crystal & symmetry & system & functional & remark & result & expt. \\
\hline
ordered W$_{0.5}$Mo$_{0.5}$S$_2$ & - & two-dimensional (2D) nanosheet & HSE03 & - & CBM depth below vacuum 3.91 eV & - \\
ordered SnS$_{0.25}$Se$_{0.75}$ & Pm & - & GGA-PBE & doubtful: it includes the strain energy of another functional's geometry & E$_f$ -0.43 eV atom⁻¹ & - \\
Sb$_3$As & R-3m & -1.5% biaxial strain in the (0001) plane & GGA-PBE & - & volume per atom 29.4 Å³/atom & - \\
LiMnF$_3$ & P6$_3$22 & - & MACE-MPA-0 (machine-learned potential) & not the ground state & volume per atom 11.6 Å³/atom & - \\
SnO (tin monoxide) & - & two-dimensional (2D) nanosheet & r²SCAN & - & CBM depth below vacuum 2.29 eV & - \\
Y$_2$CrMnO$_6$ & P-6m2 & -2.4% biaxial strain in the (10-10) plane & MACE-MPA-0 (machine-learned potential) & - & strain-induced change in total energy 10.90 meV per atom; mean biaxial stress (tension positive) -5.784 GPa & - \\
WS$_2$ (tungsten disulfide) & P4$_2$/mnm & - & GGA-PBEsol & without LO-TO splitting & highest optical phonon frequency at Γ 491 cm^-1 & WS2 (P63/mmc): highest zone-centre phonon = 438.3 cm⁻¹ (powder, 300 K, infrared reflectance) \\
Pb2SnTiO6 & P4/mmm & - & rSCAN & doubtful: it includes the strain energy of another functional's geometry & E$_f$ -2.08 eV atom⁻¹ & - \\
KLiTa$_2$O$_6$ & R3 & +3% uniaxial strain along [0001], other dimensions held & GGA-PBEsol & - & average nearest-neighbour interatomic distance 2.013 Å; minimum first-shell distance around Ta 1.906 Å; longest Ta–X distance (X = first-shell neighbor) 2.117 Å & - \\
spinel magnesium orthogermanate & - & +2% biaxial strain in the (110) plane & PET-MAD-S 1.6+D3(BJ) (machine-learned potential) & - & volume per atom 10.2 Å³/atom & unstrained Mg2GeO4 (Fd-3m): volume = 10.01 Å³/atom (diffraction) \\
SnPbSi & C2/m & - & DFT-LDA & - & density of states within about 0.2 eV of the Fermi energy 0.403 states/eV per atom; Voigt–Reuss–Hill shear modulus 14.80 GPa; Hill-averaged Young's modulus 40.13 GPa & - \\
Mn6GaBi & P-6m2 & - & DFT-LDA & doubtful & E$_f$ 0.30 eV atom⁻¹ & - \\
FeSnF$_4$ & Cmmm & - & revPBE & - & volume per atom 16.5 Å³/atom & - \\
BaZrO3 & I4/m & - & r²SCAN & - & crystallographic density D$_x$ 5.312 g/cc; average nearest-neighbour interatomic distance 2.096 Å; a-axis lattice constant 13.10 Å; c 4.029 Å; average Zr-site bond length (4 nearest neighbors) 2.029 Å & BaZrO3 (cubic, Pm-3m): density = 6.26 g/cm³ (theoretical (X-ray) density) \\
HfGeO$_4$ (hafnium germanate) & P4/nbm & - & r²SCAN & - & calculated energy gap 4.61 eV & - \\
Co3Ag3Sn2 & R3m & no spin & r²SCAN & - & density of states within about 0.2 eV of the Fermi energy 1.011 states/eV per atom & - \\